Calculated properties

the RPA on formation and cohesion (on PBEsol's orbitals) predicts that B1 ScP has an energy of formation from the elements within the RPA of -1.61 eV/atom and a cohesive energy E_coh from ACFDT-RPA of 5.11 eV/atom. Experimentally, it has a formation enthalpy of -343 kJ/mol (298 K, Knudsen effusion at 1767-2209 K) and a cohesive energy of 1062 kJ/mol (heats of formation).
DFT-r2SCAN gives cubic Al3Mg (space group Pm-3m, No. 221) a density of 2.53 g/cm³, an energy relative to competing phases of 16 meV/atom, a cohesion energy of 3.11 eV/atom and a DOS at EF of 0.33 per eV per atom.